## GaCa6N5 [No. 193], Ga-site Mg
r2SCAN with HSE06 band edges results
remark: further charges may be stable
ZPL (e⁻ capture at q = 0): 1.00 eV
lattice reorganization energy λ (e⁻ capture, initial q = 0): 0.50 eV
average phonon energy ⟨ħω⟩ for electron trapping at a defect of charge 0: 54 meV
lower bound on the Huang–Rhys factor S for electron capture in charge state 0: 9.1
classical NMP barrier (e⁻ capture, initial charge state 0): 0.13 eV
luminescence band maximum for radiative capture of an electron by the defect with charge 0: 0.51 eV

## Y2Te3 [No. 166], Y-site Mg
r2SCAN+rVV10 with HSE06 band edges results
acceptor ionization energy (0/-): 0.05 eV
(0/-) CTL below the CBM: 1.46 eV

## monoclinic Ga2O3, O-site N paired with H at an interstitial site
PBE0 results
(3+/2+) CTL above the VBM: 1.28 eV
(2+/0) CTL above the VBM: 1.55 eV

## monoclinic As2Se3 [P21/c], Ge on As's site, site 4e at 0.37 0.2 0.76
r2SCAN+rVV10 with HSE06 band edges results
ZPL (e⁻ capture at q = 0): 1.27 eV
lattice reorganization energy λ (e⁻ capture, initial q = 0): 0.50 eV
average phonon energy ⟨ħω⟩ for electron trapping at a defect of charge 0: 18 meV
lower bound on the Huang–Rhys factor S for electron capture in charge state 0: 27.0
classical NMP barrier (e⁻ capture, initial charge state 0): 0.31 eV
luminescence band maximum for radiative capture of an electron by the defect with charge 0: 0.78 eV

## Ca2Al2O5 [Ima2], Ca on Al's site, site 4a at 0 0 0.49
r2SCAN with HSE06 band edges results
remark: further charges may be stable
ZPL (e⁻ capture at q = 0): 4.14 eV
lattice reorganization energy λ (e⁻ capture, initial q = 0): 1.54 eV
average phonon energy ⟨ħω⟩ for electron trapping at a defect of charge 0: 66 meV
lower bound on the Huang–Rhys factor S for electron capture in charge state 0: 23.3
classical NMP barrier (e⁻ capture, initial charge state 0): 1.10 eV
luminescence band maximum for radiative capture of an electron by the defect with charge 0: 2.60 eV

## La10Si8O3 [P6/mmm], neutral La vacancy, site 6l at 0.21 0.42 0, La-rich
r2SCAN results
formation energy before geometry optimization: 3.38 eV

## delafossite ScAgO2 [No. 166], (11-20) facet, ScAgO2 termination above ScAgO2, from the bulk band edges
r2SCAN results
IP: 4.95 eV

## CoZrSi [No. 62], (100) facet, a half-occupied layer of Zr termination above Co
r2SCAN results
electron work function: 2.69 eV

## barytocalcite Ba0.5Ca0.5CO3, vacant Ca site
r2SCAN with HSE06 band edges results
remark: further charges may be stable
(-/2-) CTL above the VBM: 2.10 eV
(-/2-) CTL below the CBM: 4.63 eV

## NiSe2 [No. 164]
r2SCAN+rVV10 results
E_exf: 29.9 meV/Å^2
E_exfol/atom: 108 meV/atom
monolayer IP: 5.16 eV
electron affinity of the monolayer: 4.97 eV

## chalcopyrite ZnSiP2 [No. 122]
r2SCAN results
first-neighbor distance r(Si–P): 2.26 Å
first-neighbor distance r(Zn–P): 2.36 Å

## InGa3O6 [Cm], O vacancy, site 2a at 0.31 0 0.41
DD-RSH-CAM results
remark: further charges may be stable; The perfect crystal gains by a distortion that a defect or a carrier set off in another calculation, so it is probably unstable at 0 K, and these numbers are for the undistorted form
(2+/0) CTL above the VBM: 4.00 eV
(2+/0) CTL below the CBM: 0.67 eV

## Li4P2S6 [No. 164], S-site N, 6i Wyckoff site with reduced coordinates (0.44, 0.56, 0.75)
r2SCAN with HSE06 band edges results
ZPL (e⁻ capture at q = 0): 2.97 eV
lattice reorganization energy λ (e⁻ capture, initial q = 0): 0.91 eV
average phonon energy ⟨ħω⟩ for electron trapping at a defect of charge 0: 53 meV
lower bound on the Huang–Rhys factor S for electron capture in charge state 0: 17.4
classical NMP barrier (e⁻ capture, initial charge state 0): 1.16 eV
luminescence band maximum for radiative capture of an electron by the defect with charge 0: 2.06 eV

## GaPoCl [No. 58]
r2SCAN+rVV10 results
E_exf: 17.4 meV/Å^2
E_exfol/atom: 72 meV/atom
monolayer IP: 6.18 eV
electron affinity of the monolayer: 3.99 eV

## Hf2CuLaN4 [No. 63], vacant Cu site, atomic chemical potentials pinned by the products of host decomposition
r2SCAN with HSE06 band edges results
defect formation energy with E_F halfway between the VBM and CBM: 0.24 eV

## Sc0.75Ga0.25TaO4 [No. 13], randomly mixed alloy
r2SCAN results
E_f: -3.28 eV per atom

## Bi2Sr2O7 [No. 74], pair of Bi_Sr and Sr_Bi antisite defects, charge: 0
r2SCAN results
close anti-site pair energy: 3.47 eV

## monoclinic HfO2, Hf-site Mg paired with Li at an interstitial site
PBE0 results
remark: the host may rearrange around Mg_Hf–Li_i(+1)
(+/-) CTL above the VBM: 1.37 eV

## CrAg6SiO8 [No. 141], (112) facet, Ag termination above AgO2
r2SCAN results
out-of-plane displacement of outer silver atoms (positive away from the slab centre): -0.54 Å

## beta-V2Mn2O7 [No. 12], Va_Mn migration, ion charge: 2, path: the easiest
r2SCAN+U on a learned potential's paths results
migration barrier: 0.98 eV

## Sn2IF3 [No. 63], (172) facet, Sn0.5I0.5 (out of Sn2IF3) termination above Sn1.5I0.5F3 (out of Sn2IF3) and Sn2IF3
r2SCAN results
E_surf: 0.14 J/m²

## 2H-AlN, N-site C paired with a vacant N site
HSE06 results
μ_spin(q = +3): 1 μB
μ_spin(q = +2): 0 μB
μ_spin(q = +1): 1 μB
μ_spin(q = 0): 0 μB
μ_spin(q = -1): 1 μB
μ_spin(q = -2): 0 μB

## ScCuOSe [No. 129], (102) facet, CuO termination above Se, from the bulk band edges
HSE06 results
EA: 2.98 eV

## ordered SrSe0.75S0.25 [No. 123], Se-site N, Wyckoff site 2g, x = 0, y = 0, z = 0.25, growth conditions minimizing the defect's E_form
r2SCAN+rVV10 with HSE06 band edges results
defect formation energy with E_F halfway between the VBM and CBM: 1.49 eV

## SiP [No. 12]
r2SCAN+rVV10 results
atomic volume: 20.7 Å^3/atom
measured: SiP (Cmc21): volume = 20.64 Å³/atom (293 K, diffraction)

## kesterite SnZnCu2S4, S-site N
r2SCAN with HSE06 band edges results
number of unpaired electrons in the 0 charge state: 1
number of unpaired electrons in the -1 charge state: 0.00

## ordered W0.25Mo0.75Se2 [No. 187], (0001) facet, Se termination above Mo, Se, Se, Mo, Se, Se and W, from the bulk band edges
r2SCAN+rVV10 results
EA: 4.17 eV

## Mg2SnGeP4 [I-4], (001) surface, ending in half a plane of P over MgGe, from the bulk band edges
r2SCAN results
EA: 3.84 eV

## Ir2SrP2 [No. 154], (10-10) facet, P termination above IrP, from the bulk band edges
HSE06 results
EA: 4.08 eV

## GaAlSb2 [P-4m2], (001) surface, ending in half a plane of Ga over Sb, from the bulk band edges
r2SCAN+rVV10 results
EA: 3.93 eV

## CoSbS3 [No. 62], Sb-site Ni, Δμ at the growth limit of lowest defect ΔH_f
r2SCAN with HSE06 band edges results
defect formation energy with E_F halfway between the VBM and CBM: 0.92 eV

## MgAg2SiS4 [No. 82], (112) facet, S termination above 2 S, from the bulk band edges
HSE06 results
IP: 7.02 eV